Computed values

Compound & Space group & System & Functional & Remark & Highest phonon wavenumber at q = 0 (without LO–TO splitting) [1/cm] & experiment \\
\hline
HgSnN$_{2}$ & I$\bar{4}$2d & - & r2SCAN meta-GGA & without LO-TO splitting & 678 & - \\
SrCa$_{2}$NAs & P4/mmm & - & GAM & without LO-TO splitting & 306 & - \\
stannite Cu2HgGeS4 & I-42m & -1% biaxial strain in the (110) plane & r2SCAN meta-GGA & without LO-TO splitting & 380 & - \\
TaPdCu & P-6m2 & - & EAM (force field) & without LO-TO splitting & 206 & - \\
WZrTa$_{2}$Ge$_{2}$ & I4mm & - & PET-MAD-S 1.6 (machine-learned potential) & without LO-TO splitting & 279 & - \\
LuSc$_{3}$O$_{6}$ & R$\bar{3}$ & - & DFT (PBEsol) & without LO-TO splitting & 637 & - \\
MgSb$_{2}$ & Pna2$_{1}$ & - & MACE-MPA-0 (machine-learned potential) & without LO-TO splitting & 274 & - \\
BaFe2C2 & I4/mmm & -3% biaxial strain in the (001) plane & HSE06 hybrid DFT & without LO-TO splitting & 624 & - \\
MgPdGa & I4mm & - & MACE-MPA-0 (machine-learned potential) & without LO-TO splitting & 263 & - \\
Cu3N & Pm-3m & - & rev-vdW-DF2 & without LO-TO splitting & 648 & Cu3N (cubic anti-ReO3, Pm-3m): highest zone-centre phonon 629.1 cm⁻¹ (film, FTIR reflectivity and transmissivity) \\
Ga$_{5}$AlN$_{4}$As$_{2}$ & P3m1 & in the Ga$_{5}$AlN$_{4}$P$_{2}$ lattice & r2SCAN meta-GGA & without LO-TO splitting & 677 & - \\
HgIn4Bi4Se & R3m & - & PET-OMat-S (machine-learned potential) & without LO-TO splitting & 182 & - \\
In$_{4}$GaSb$_{3}$As$_{2}$ & R3m & - & DFT (PBEsol) & without LO-TO splitting & 237 & - \\
Pb3Sc4O9 & R-3 & - & r2SCAN meta-GGA & without LO-TO splitting & 737 & - \\
ScInS3 & P21/m & -0.75% uniaxial strain along [010] & r2SCAN+D3(BJ) & without LO-TO splitting & 385 & - \\
GeSi$_{4}$ & I$\bar{4}$m2 & 0.5 GPa & PET-OMAD-S (machine-learned potential) & without LO-TO splitting & 492 & - \\